Formula  Symmetry  Case  Method  Remark  Result  observed
(010)-oriented monoclinic InGa2N3 surface  Cm  5.0 Å film  DFT-PBE  -  E_vac − E_VBM 5.09 eV  -
WTeS  C2/m  sheet, 2 layers  rev-vdW-DF2  -  hole eff. mass (directional harmonic avg.) 1.113 m_0  -
(110)-oriented zinc-blende cadmium(II) sulfide surface  F-43m  4.2 Å film  HSE06@PBE  -  electron affinity 3.66 eV  CdS (P63mc): electron affinity = 4.8 eV (single crystal, photoemission)
cubic SrPbTiSnO6  F-43m  -  HSEsol  -  theoretical VBM–CBM gap 4.43 eV  -
orthorhombic silicon(IV) oxide (SiO2)  Pna21  (010) facet, 10.7 Å film  DFT-PBE  -  average distance from each atom to its closest neighbor 1.612 angstrom; extent of the slab's atomic coordinates along the surface normal 9.748 angstrom; closest atom–atom distance 1.533 angstrom  -
monoclinic Ni3ZnPt2  C2/m  -  PET-OMat-S (machine-learned potential)  -  volume 12.9 Å³ per atom  -
Sc4AlN5  C2/m  -  DFT-PBEsol  -  a 10.29 angstrom; lattice parameter b 3.107 angstrom; cell length c 7.608 angstrom; density ρ 4.328 g/cm3; average distance from each atom to its closest neighbor 2.169 angstrom; conventional-cell β 119.2 degrees  -
monoclinic TiTaNbO6  C2/m  neutral Ta vacancy (V_Ta) (site 2 of 2), 36-atom cell  DFT-PBEsol  -  mean outward NN displacement Δr around the defect 0.201 angstrom; maximum displacement of a host atom from its unrelaxed position 0.321 angstrom  -
cubic MgZnIn4O8  F-43m  -  DFT-PBEsol  doubtful  hole eff. mass (directional harmonic avg.) 1.590 m_0  -
orthorhombic Si5C  Imm2  neutral Si vacancy (V_Si) (next to 1 C), 30-atom cell  GFN1-xTB (tight binding)  -  DOS near EF (about ±0.4 eV) 0.244 states/eV per atom  -
(010)-oriented orthorhombic In5NP3As surface  Imm2  6.1 Å film  hybrid DFT (HSE06)  -  theoretical direct band gap 0.697 eV  -
2H-niobium(IV) sulfide  -  -  vdW-DF-C09  -  DOS near EF (about ±0.2 eV) 0.875 states/eV per atom  -
(11-20)-oriented hexagonal Mg4SSe3 surface  P-6m2  11.1 Å film  DFT (r2SCAN)  -  electron affinity 2.73 eV  -
(101)-oriented tetragonal KAlTe2 surface  I4/mcm  5.3 Å film  DFT-PBEsol  -  E_vac − E_VBM 4.55 eV  -
InGaMgO4  R3m  -  DFT (r2SCAN)  -  volume 11.6 Å³ per atom  -
rhombohedral Mg4Ti2SiGeO12  R3  -  rigid-ion Morse (force field)  -  incompressibility 177 GPa  -
cubic Sc3AlN4  Pm-3m  -  DFT-PBE  -  Debye temperature (elastic) 915.8 K  -
TiO2(B)  C2/m  (100) surface, 11.6 Å film  Buckingham (force field)  -  specific surface energy 1.78 J m-2  TiO2 (rutile, P42/mnm): mean surface energy = 2.2 J/m² (calorimetry)
(001)-oriented monoclinic Zr2Ti3N5 surface  C2/m  14.6 Å film  DFT-PBEsol  -  specific surface energy 2.15 J m-2  -
NaBiSe2  R3m  (11-20) surface, 4.9 Å film  HSE06@PBE  -  E_vac − E_VBM 5.84 eV  -
trigonal Si4GeC3  P3m1  -  PET-MAD-S 1.6 (machine-learned potential)  -  volume 13.2 Å³ per atom  -
ScAg2  I4/mmm  (001) surface, 13.5 Å film  DFT-PBEsol  doubtful: it includes the strain energy of another functional's geometry  specific surface energy 1.62 J m-2  -
TiCoSi  P-62m  (10-10) surface, 10.3 Å film  DFT-PBEsol  -  net magnetization 0.12 μB/atom  -
monoclinic KScHfSnO6  Pm  -  DFT-PBE  doubtful  hole eff. mass (directional harmonic avg.) 3.485 m_0  -
GeGaSbTe4  R3m  -  rev-vdW-DF2  doubtful  DOS near EF (about ±0.2 eV) 0.300 states/eV per atom  -
tetragonal BaTiO3  P4mm  neutral O interstitial, 30-atom cell, from the pure elements  DFT-PBEsol  -  formation enthalpy 1.65 eV  -
orthorhombic barium dichloride (BaCl2)  Pnma  -  DFT (LDA)  -  volume 26.9 Å³ per atom  volume = 29.24 Å³/atom (diffraction)
CsHClF  Ima2  S substituting for Cl, 1 in 8  DFT-PBEsol  -  cell spin magnetic moment 1 Bohr magnetons  -
rhombohedral manganese monoselenide (MnSe)  R-3m  neutral Mn vacancy (V_Mn), 28-atom cell  DFT-PBE  -  mean outward NN displacement Δr around the defect 0.099 angstrom; maximum displacement of a host atom from its unrelaxed position 0.114 angstrom  -
orthorhombic Zn3SeTe2  Imm2  -  DFT-PBEsol  -  hole eff. mass (directional harmonic avg.) 0.188 m_0; G_VRH 25.22 GPa; Young's modulus (Voigt–Reuss–Hill average) 65.60 GPa  -
hexagonal indium(II) sulfide (InS)  P-6m2  2D form, 4 layers  PBE+D3(BJ)  -  cleavage energy 0.30 J m-2  -
monoclinic Cd2MgZn3O6  Cm  -  DFT-PBE  -  electron effective mass m* 0.13 m_0  -